Q: What does HSE06 give for TiSc2O5 (Cmc21, #36) (temperature: 300)?
A: The HSE06 lattice thermal conductivity κ_lat in the c direction at room temperature from the phonon Boltzmann equation is 9.54 W/(m K).

Task: estimate the AMSET without the carriers' screening of phonons (r²SCAN's bands fitted to HSE06's, with spin-orbit coupling) result for Zn5Se4S (I-4, #82) (temperature: 900, bands: hse06, carriers: holes, doping: 19).
Answer: thermoelectric power from AMSET for 10¹⁹ holes/cm³ at 900 K 479 uV/K, maximum p-type power factor at 900 K from AMSET 13.9 μW/(cm K²), maximum p-type power factor along the best axis at 900 K from AMSET 15.0 μW/(cm K²), AMSET p-type PF_best/PF_worst at 900 K and the optimal doping for the best axis 1.1 and maximum p-type thermoelectric figure of merit at 900 K (assumed κ_L) 0.73

Task: estimate the r²SCAN+rVV10 result for CdHgTe2 (R3m, #160).
Answer: magnetic moment per atom 0.00 μB per atom

Q: What does Boltzmann equation in r²SCAN give for TaAlO4 (C2/m, #12)?
A: The relative coherence contribution to the lattice thermal conductivity at room temperature (BTE, r2SCAN) is 1.72 %, the κ_L,max/κ_L,min at room temperature (r2SCAN, BTE) is 1.53, the r2SCAN phonon thermal conductivity κ_ph in the direction of poorest heat conduction at room temperature is 15.0 W/(m K), the r2SCAN Boltzmann-equation mean phonon linewidth relative to frequency at room temperature is 1.34 % and the average lattice thermal conductivity at room temperature from the Boltzmann transport equation with r2SCAN is 17.84 W/(m K).
When TaAlO4 (C2/m) is measured, the thermal conductivity is 3.9 W/(m K) (polycrystal, 94.5% dense, 298 K, laser flash with DSC heat capacity).

Task: estimate the r2SCAN result for Ir2CaP2 (P3221, #154).
Answer: shear elastic modulus 55 GPa and Young's modulus 146 GPa

Task: estimate the HSE06 with spin-orbit coupling result for AuSiP (R3m, #160).
Answer: conduction-band-edge spin splitting calculated with HSE06 89 meV, HSE06 band-gap energy (SOC included) 1.32 eV, spin splitting at the top of the valence band with the HSE06 hybrid functional 34 meV, difference between the minimum direct gap and the fundamental gap (HSE06+SOC) 0.08 eV and valley splitting energy at the top of the valence band with the HSE06 hybrid functional 34 meV

Q: What does r²SCAN+U give for CrFeY2O6 (P21/c, #14)?
A: The shear elastic modulus is 98 GPa and the Young's modulus is 253 GPa.

Q: What does the RPA on the bulk modulus (on r²SCAN's orbitals) give for Ti2InC (P63/mmc)?
A: The B_RPA is 134 GPa.
When it is measured, the bulk modulus is 148 GPa (MAX phase).

Task: estimate the r²SCAN+rVV10 result for the (001) surface of Nb4TaC4 (I4/m, #87).
Answer: γ_surf 2.17 J/m2

Q: What does r2SCAN give for the (111) surface of FeZn7 (Fm-3m)?
A: The γ_surf is 0.80 J/m2.

Task: estimate the r2SCAN result for V2TiC (P4/nmm, #129).
Answer: shear elastic modulus 87 GPa and Young's modulus 226 GPa

Q: What does r2SCAN give for the (113) surface of MoW (Cmmm, #65)?
A: The γ_surf is 3.42 J/m2.

Task: estimate the r2SCAN result for MgLi2GeO4 (Pmn21, #31).
Answer: mass density 3.38 g cm⁻³, decomposition energy (negative if stable) -14 meV per atom and cohesive energy 4.87 eV atom⁻¹

Q: What does r2SCAN give for Hf5ScN6 (C2/m, #12)?
A: The formation energy from the elements is -1.97 eV atom⁻¹.

Task: estimate the HSE06 result for In2CdCu2Se5 (Cm, #8).
Answer: computed E_gap 0.61 eV

Q: What does r2SCAN give for Be2Ge2AsP3 (C2)?
A: The magnetic moment per atom is 0.00 μB per atom.